Calculated properties

We ran PBE on alpha-Si$_3$N$_4$ (P31c) ((11$\bar{2}$0) in-plane biaxial strain of +1.6%) and found that its calculated direct band gap is 4.675 eV. As measured, unstrained Si3N4 (P31c) has an optical gap of 5.6 eV (powder, diffuse reflectance edge).